First-principles data

orthorhombic LiAg3O2 in Ibam, no. 72, +3.38% shear, axes [010] and [001] / GGA-PBEsol / hole mass (harmonic mean over directions): 0.486 m_e / energy relative to the unstrained cell: 1.241 meV/atom / shear stress: 0.865 GPa
B20 PtAl in P213, no. 198 / rSCAN (remark: doubtful) / density of states within about 0.2 eV of the Fermi level: 0.161 states/eV per atom
orthorhombic FeCoPd in Imm2, no. 44 / PET-OMat-S (machine-learned potential) / volume: 12.0 Å³ per atom
monoclinic Fe2Co2Ni in C2/m, no. 12, under 5 GPa pressure / GGA-PBE / volume: 11.0 Å³ per atom
cubic K2SnBr6 in Fm-3m, no. 225 / GGA-PBEsol / volume: 32.4 Å³ per atom
rocksalt PbTe / GGA-PBE / volume: 35.3 Å³ per atom [measured: volume = 33.61 Å³/atom (298 K, diffraction)]
rhombohedral ScB4N5 in R3m, no. 160 / GGA-PBE / mean electron effective mass: 2.76 electron masses
cubic Na3OCl in Pm-3m, no. 221 / GGA-PBEsol / static dielectric constant: 15.7
orthorhombic LiLaGeP2 in Pmmm, no. 47 / PET-OMAD-S (machine-learned potential) / volume: 18.7 Å³ per atom
HfZrSn4S12, sheet / PBE0@PBE / ionization potential: 7.64 eV
NaLaSn2O6 in I-42m, +2% biaxial strain in the (110) plane / HSE06@PBE / computed smallest direct gap: 3.280 eV
tetragonal TiSe2 in P42/nmc, no. 137, under 2 GPa pressure / GGA-PBEsol (remark: doubtful) / density of states within about 0.2 eV of the Fermi level: 0.258 states/eV per atom
Tm2Mn3Sb3O14 in C2/m / PBE+U / lattice constant a: 12.27 Å / lattice constant b: 7.315 Å / lattice constant c: 7.243 Å / β of the conventional cell: 123.8 °
trigonal Ga8Se5S3 in P3m1, no. 156 / MACE-MPA-0+D3(BJ) (machine-learned potential) / lowest optical phonon at the zone centre (negative if imaginary): 14.75 cm⁻¹
orthorhombic ZnSiO3 in Imm2, no. 44, initial space group Cm / r2SCAN+rVV10 (remark: doubtful: it includes the strain energy of another functional's geometry) / formation energy: -2.39 eV per atom [measured: ZnSiO3 (phase not stated): formation enthalpy = -1260 kJ/mol (298 K)]
orthorhombic BaSrHfTiO6 in Pmmm, no. 47, biaxial ε_∥ = -2%, (100) plane / r²SCAN / volume: 12.9 Å³ per atom
InBiPBr, freestanding sheet, +1% equibiaxial in-plane strain / revPBE / computed band gap: 0.00 eV
YLuO3 in R-3c / GGA-PBEsol (remark: without LO-TO splitting) / highest zone-center phonon frequency: 652 cm⁻¹
hexagonal MnS in P63/mmc, no. 194, under 3 GPa pressure / r2SCAN+rVV10 / largest spin moment on one atom: 4.126 μB [measured: MnS (α, Fm-3m) at ambient pressure: ordered moment = 5 μB (for Mn, 4.2 K)]
cubic Al4Sb3P in P-43m, no. 215 / GGA-PBEsol / hole mass (harmonic mean over directions): 0.197 m_e
monoclinic Mg3Zn5S4Se4 in Pm, no. 6, under uniaxial strain of -1.5% in the [010] direction / MACE-MPA-0 (machine-learned potential) / volume: 23.0 Å³ per atom
trigonal Ge7Sn in P3m1, no. 156, biaxial ε_∥ = +2%, (0001) plane / GGA-PBEsol / strain normal to the (0001) plane: -0.840 %
orthorhombic TiTaAl2 in Cmmm, no. 65 / MACE-MPA-0 (machine-learned potential) / shear modulus (Hill average): 66.74 GPa / Young's modulus (Hill average): 175.4 GPa / Poisson's ratio (Hill average): 0.314 / longitudinal speed of sound in a polycrystal: 5.849 km/s / transverse speed of sound in a polycrystal: 3.047 km/s / elastic Debye temperature: 400.1 K
trigonal Cd4TeSSe2 in P3m1, no. 156, biaxial ε_∥ = +3%, (0001) plane / GGA-PBEsol / energy relative to the unstrained cell: 11.80 meV/atom / mean in-plane stress, positive in tension: 2.246 GPa